Calculated properties

| Crystal | Symmetry | Functional | Average volume per atom [A^3/atom] | lab value |
|---|---|---|---|---|
| RbIF2 | R-3m | r2SCAN meta-GGA | 28.8 | - |
| RhPd4Al5 | #123 | r2SCAN meta-GGA | 14.0 | - |
| Rb2PbCl4 | #55 | r2SCAN+rVV10 | 33.2 | - |
| Gd7RuI12 | #148 | r2SCAN+rVV10 | 36.9 | - |
| Tl4AlF7 | #12 | r2SCAN+rVV10 | 18.1 | - |
| BaIn2HfF8 | #10 | r2SCAN meta-GGA | 18.8 | - |
| Ca2ScPd4Ga3 | #115 | r2SCAN meta-GGA | 19.4 | - |
| S4Br2O15 | #1 | r2SCAN+rVV10 | 13.6 | - |
| Mg2Pt5Au | #55 | r2SCAN meta-GGA | 15.5 | - |
| Rb2CuMnS4 | #70 | r2SCAN+rVV10 | 25.4 | - |
| Fe2NiCuN | #123 | r2SCAN meta-GGA | 10.7 | - |
| Mg3Rh4Ge | #166 | r2SCAN meta-GGA | 14.2 | - |
| CeIrIn | #189 | r2SCAN meta-GGA | 21.9 | - |
| ScZn3 | #225 | r2SCAN meta-GGA | 15.7 | - |
| C16H14N2S3 | P-1 | r2SCAN+rVV10 | 10.5 | - |
| Cs2U3TaO12 | C2/m | r2SCAN+U | 18.5 | - |
| Y2Sc3S7 | #12 | r2SCAN meta-GGA | 20.4 | - |
| HgCoNpO6 | #163 | r2SCAN+U | 12.7 | - |
| C14H12Br2O2 | #2 | r2SCAN+rVV10 | 10.3 | - |
| La2Co3PtAs4 | #115 | r2SCAN meta-GGA | 17.4 | - |
| RbBaCrS4 | #11 | r2SCAN+rVV10 | 27.3 | - |
| Ta5Ru6Pd | Immm | r2SCAN meta-GGA | 15.5 | - |
| Mg3FeSi2O8 | #26 | r2SCAN+U | 10.5 | - |
| YCu2F8 | #97 | r2SCAN meta-GGA | 13.1 | - |
| BaSr2MgBr8 | #10 | r2SCAN+rVV10 | 35.2 | - |
| Hf3TiSb2As2 | #156 | r2SCAN meta-GGA | 21.0 | - |
| ordered Ba0.75Ca0.25I2 | #8 | r2SCAN+rVV10 | 45.6 | - |
| K2Tl3Br5 | C2/m | r2SCAN+rVV10 | 35.3 | - |
| Nb2Fe3Ni | #194 | r2SCAN meta-GGA | 13.3 | - |
| La3N2Se | P-3m1 | r2SCAN meta-GGA | 21.5 | - |
| Cs2LiScCl6 | #225 | r2SCAN+rVV10 | 26.3 | Cs2LiScCl6 (R-3m): volume 27.66 Å³/atom (diffraction) |
| NiRh6Cu | #12 | r2SCAN meta-GGA | 13.2 | - |